First-principles data

| Crystal | Symmetry | Case | Functional | Remark | Result | expt. |
|---|---|---|---|---|---|---|
| cubic SrCo3O4 | Pm-3m | - | LDA+U | - | net magnetization 1.12 μB/atom | - |
| orthorhombic HfSnO4 | Cmmm | -1.2% [100] uniaxial strain | optB88-vdW | - | strain energy E_s 1.836 meV/atom; uniaxial normal stress (compression negative) -3.914 GPa | - |
| tetragonal CuCl2 | P4/mmm | - | LDA | - | enthalpy of formation -0.46 eV per atom | CuCl2 (C2/m): formation enthalpy = -220.1 kJ/mol, or -0.7604 eV/atom (298 K) |
| trigonal W2Ti2C3Si | P-3m1 | - | PET-OMAD-S (machine-learned potential) | - | volume 11.3 Å3/atom | - |
| trigonal Be2AsI | P3m1 | - | PBE+D3(BJ) | - | cell parameter a 3.796 Å; length of lattice vector c 6.747 Å; density 4.335 g/cc; average nearest-neighbor distance 2.251 Å | - |
| Li2MnCoAs2 | P-4m2 | +1.6% uniaxial strain along [100], other dimensions held | MACE-MPA-0 (machine-learned potential) | - | strain energy E_s 1.322 meV/atom; uniaxial normal stress (compression negative) 1.752 GPa | - |
| trigonal MgCdSe2 | P3m1 | - | r2SCAN | - | lowest optical phonon frequency at Γ (imaginary shown as negative) 46.13 cm⁻¹; mean high-frequency relative permittivity 5.162; orientationally averaged refractive index in the long-wavelength limit 2.272 | - |
| ZnIn2S4 | - | 2D sheet, -3% uniaxial strain along the shortest lattice vector | LDA | - | average nearest-neighbor distance 2.382 Å; out-of-plane distance between the outermost atoms 9.349 Å; minimum first-shell coordination distance d_min of In 2.383 Å; first-shell In bond distance (max.) 2.754 Å; in-plane transverse strain 1.438 % | - |
| cubic Cd4Te3Se | P-43m | biaxial ε_∥ = -1.5%, (111) plane | LDA | - | volume 31.1 Å3/atom | - |
| Ba2TiVS6 | P-3m1 | -1% biaxial strain in the (0001) plane | SevenNet-0 (machine-learned potential) | - | volume 22.8 Å3/atom | - |
| γ-P3N5 | - | biaxial ε_∥ = -2.4%, (001) plane | PBEsol+D3(BJ) | - | calculated min. direct gap 2.733 eV | - |
| BaCaTi2O6 | P4/mmm | +1% biaxial strain in the (001) plane | PBEsol | - | ε_zz (z normal to the (001) plane) -0.597 % | - |
| orthorhombic Ga2PAs | Pmn21 | biaxial ε_∥ = +2%, (001) plane | PBEsol | - | effective mass of electrons 0.06 m0 | - |
| monoclinic Cd5ZnSe6 | C2/m | - | MACE-MPA-0 (machine-learned potential) | - | volume 24.0 Å3/atom | - |
| rhombohedral RbBiF4 | R-3m | - | LDA | doubtful | effective mass of electrons 1.25 m0 | - |
| BeZn2SSe2 | P3m1 | - | PBEsol | - | enthalpy of formation -0.71 eV per atom | - |
| CaH2O2 | - | 2D sheet | PBEsol | - | effective mass of electrons 0.74 m0 | - |
| tetragonal Li2InAlSe4 | I-4 | - | PBEsol | - | effective mass of electrons 0.25 m0 | - |
| trigonal Cd2Zn2S3Se | P3m1 | biaxial ε_∥ = -3%, (0001) plane | PBEsol | - | calculated min. direct gap 0.536 eV | - |
| CuPt-ordered GaAlAs2 | R3m | -2.25% uniaxial strain along [0001] | LDA | - | lowest optical phonon frequency at Γ (imaginary shown as negative) 60.45 cm⁻¹ | - |
| monoclinic Cs6ZnSnS6 | Cm | biaxial ε_∥ = +1.2%, (100) plane | PBEsol | - | strain energy E_s 0.724 meV/atom; average in-plane stress (tensile positive) 0.302 GPa | - |
| hexagonal GeS | P63/mmc | - | r2SCAN | - | volume 20.2 Å3/atom | GeS (Pnma): volume = 20.48 Å³/atom (diffraction) |
| orthorhombic InVO2S2 | Cmmm | using the InTaO2S2 cell parameters | PBE | - | near-Fermi-level density of states (DOS, window half-width ≈ 0.2 eV) 0.439 states/eV per atom | - |
| monoclinic GeSiO4 | P2 | - | PBEsol | - | static dielectric constant 5.5 | - |
| orthorhombic GeSi2O6 | C222 | - | SevenNet-l3i5 (machine-learned potential) | - | volume 14.9 Å3/atom | - |
| Ruddlesden-Popper Sr2ZrO4 | I4/mmm | biaxial ε_∥ = -1.5%, (001) plane | PBEsol | - | volume 14.9 Å3/atom | - |
| orthorhombic Hf4Zr3Sn | Pmm2 | -0.5% [010] uniaxial strain | PBEsol | - | cell parameter a 3.199 Å; cell parameter along the b axis 10.02 Å; length of lattice vector c 5.423 Å; density 10.57 g/cc; average nearest-neighbor distance 3.072 Å; minimum first-shell coordination distance d_min of Hf 3.044 Å | - |
| InScO3 | R32 | - | PBEsol | - | calculated min. direct gap 2.915 eV | - |
| orthorhombic Ge2ZrSiO6 | Amm2 | - | PBEsol | - | effective mass of electrons 0.47 m0 | - |
| cubic CoFe2O4 | Fd-3m | biaxial ε_∥ = +1.5%, (001) plane | PBE+U | - | net magnetization 1.86 μB/atom | unstrained CoFe2O4 (Fd-3m): saturation moment per atom = 0.4941 μB (powder, 5 K, SQUID hysteresis loop to 5 T) |
| trigonal NiCo5Pd2 | P3m1 | +3% (0001) biaxial strain, out-of-plane dimension fixed | r2SCAN | - | near-Fermi-level density of states (DOS, window half-width ≈ 0.2 eV) 0.846 states/eV per atom; spin polarization near the Fermi level -64.74 %; largest local spin magnetic moment μ_spin 2.062 Bohr magnetons | - |
| trigonal ScCu2InO4 | P-3m1 | biaxial ε_∥ = +2%, (0001) plane | PBEsol | - | calculated energy gap 0.71 eV | - |